crystal	space group	system	functional	remark	result	expt.
LaMnIn5	P4/mmm	+0.5% biaxial strain in the (100) plane	DFT-r2SCAN	-	magnetic moment per atom 0.49 μ_B/atom	-
trigonal Hg₅Pb₃S₇Se	P3m1	-	DFT-r2SCAN	doubtful: the gap is so narrow that the bands may be inverted	electron band mass 0.08 m₀	-
trigonal S₈Sn₂TiV	P3̄m1	-3.6% biaxial strain in (0001), no Poisson relaxation	HLE17	-	near-Fermi-level density of states (DOS, window half-width ≈ 0.4 eV) 0.237 states/eV per atom; spin polarization near EF 66.59 %; largest local magnetic moment (spin contribution) 1.815 μ_B	-
BiI3-type Cl₃Fe	-	-	r2SCAN+rVV10	not the ground state	V/N 22.7 Å³ per atom	volume 23.04 Å³/atom (diffraction)
trigonal Co₂NiSi₅Zr	P3m1	-	MACE-MPA-0 (machine-learned potential)	-	elastic tensor component C44 52.88 GPa; νH 0.352; longitudinal wave velocity of the polycrystalline aggregate 6.641 km s⁻¹; speed of sound (shear waves, polycrystal) 3.172 km s⁻¹; ΘD (elastic) 438.0 K	-
orthorhombic MoNb₂O₈	Cmm2	(001) biaxial strain, ε = +2%	WC	-	V/N 14.4 Å³ per atom	-
tetragonal AlMn₂Pd₃	P4mm	AFM, alternating (101) planes	DFT-r2SCAN	-	near-Fermi-level density of states (DOS, window half-width ≈ 0.4 eV) 0.396 states/eV per atom; largest local magnetic moment (spin contribution) 4.034 μ_B	-
wurtzite-kesterite Ag₂S₄SiZn	-	+1.5% uniaxial deformation along [001]	DFT-HSE06	-	longest center-to-vertex distance in the Si coordination polyhedron 2.136 Å; mean ε_trans -0.500 %	-
trigonal Au₃CoIn₂	P3m1	-	DFT-PBEsol	-	V/N 17.7 Å³ per atom	-
trigonal Cu₄In₃Ni₄Pd	P3m1	-	r2SCAN+rVV10	-	V/N 13.4 Å³ per atom	-
cubic O₃PbZr	Pm3̄m	-	G0W0+BSE	doubtful: the result may have an error that comes from the set-up or the analysis	median of the energy distribution of optical transitions 5.002 eV	-
Cd3Zn3S2Se4	Pm	-	DFT-r2SCAN	-	hole effective mass (harmonic mean over directions) 0.344 m₀	-
K2AcBiSe4	P2/m	-	DFT-r2SCAN	-	heat of formation -1.50 eV atom⁻¹	-
monoclinic Ca₅P₈	C2/m	+2% biaxial strain in (001), no Poisson relaxation	TPSS	-	computed energy band gap 1.31 eV	-
tetragonal BeHg₃Te₄	P4̄m2	-	DFT-r2SCAN	-	heat of formation -0.22 eV atom⁻¹	-
tetragonal F₂OSn₂	P4₂/nmc	-	WC	doubtful: it includes the strain energy of another functional's geometry	heat of formation -1.83 eV atom⁻¹	-
orthorhombic EuGa₂Zn	Cmcm	-	MACE-MPA-0 (machine-learned potential)	-	polycrystalline shear modulus in the Voigt-Reuss-Hill approximation 25.00 GPa; isotropic Young's modulus in the Voigt–Reuss–Hill (VRH) scheme 63.91 GPa; νH 0.278; longitudinal wave velocity of the polycrystalline aggregate 3.361 km s⁻¹; speed of sound (shear waves, polycrystal) 1.863 km s⁻¹; ΘD (elastic) 225.5 K	-
orthorhombic Ag₂Ca₃Co₂N₂Sr	Fmmm	-	DFT-PBEsol	-	K0 79 GPa	-
orthorhombic Ag₆GeIn	Fmmm	-	SevenNet-0 (machine-learned potential)	-	heat of formation 0.03 eV atom⁻¹	-
Li3AgSc4Se8	P-3m1	-	DFT-PBEsol	-	K0 56 GPa	-
Mn5Si2Al	I4/mmm	-	DFT-PBEsol	-	magnetic moment per atom 0.65 μ_B/atom	-
monoclinic AlCuHgTe₃	Cm	-	MACE-MPA-0 (machine-learned potential)	-	lowest optical-branch frequency at the BZ center (negative for an imaginary mode) 33.17 cm⁻¹	-
orthorhombic Hf₂O₅Ti	Cmc2₁	under an applied pressure of 2 GPa	DFT-HSE06	-	computed energy band gap 1.55 eV	-
orthorhombic CrFe₃	Pmmn	-	DFT-r2SCAN	-	ΘD (elastic) 652.0 K	-
monoclinic MoPt₂Se₈V	P2	-	DFT-PBEsol	-	magnetic moment per atom 0.08 μ_B/atom	-
trigonal H₆LiMnRb₂	P3̄m1	-	DFT-PBEsol	doubtful: the smearing may have much effect on the result	mL (most magnetic element) 0.002 μ_B	-
cubic Ba₂MoO₆Sr	Fm3̄m	-	DFT-PBEsol	-	electron band mass 0.76 m₀	-
rhombohedral HfIn₃Sc₃Se₈	R3̄m	-	DFT-PBEsol	-	V/N 25.2 Å³ per atom	-
Al5N3P2	I4/mmm	-	r2SCAN+D4	-	near-Fermi-level density of states (DOS, window half-width ≈ 0.2 eV) 0.144 states/eV per atom	-
orthorhombic Ge₂U	Cmmm	-	r2SCAN+SOC	-	near-Fermi-level density of states (DOS, window half-width ≈ 0.2 eV) 0.922 states/eV per atom; largest local magnetic moment (spin contribution) 1.893 μ_B; largest orbital moment magnitude on any atom 1.109 μ_B	ordered moment 1.5 μB (orthorhombic, single crystal, for U)
La3Ni2	I4/mmm	-	DFT-HSE06	-	near-Fermi-level density of states (DOS, window half-width ≈ 0.2 eV) 0.889 states/eV per atom	-
monoclinic BaCu₃O₅Sr	C2/m	C2/m configuration, 100% heteroatomic pairs	DFT-PBEsol	-	near-Fermi-level density of states (DOS, window half-width ≈ 0.4 eV) 0.279 states/eV per atom; total-energy difference E − E(ordered Amm2) 1.013 meV per atom	-